Computed values

formula	symmetry	observed	method	ion-clamped dielectric constant	ε_ion	refractive index n	n_max − n_min	normal-incidence reflectance below the band gap	α_el [Å³ per formula unit]
3R-molybdenum disulphide	R3m, #160	refractive index = 4.6 (3-layer polytype, at 760 nm, in the basal plane, s-SNOM imaging of waveguide modes); MoS2 (P63/mmc): electronic permittivity = 6.2 (single crystal, along c, oscillator fit to polarized infrared reflectance); MoS2 (layered, uniaxial, P63/mmc): size of the birefringence = 1.34 (at 1550 nm, optically negative, spectroscopic ellipsometry)	r2SCAN and r2SCAN+rVV10	11.9	0.09	3.44	1.418	0.302	10.1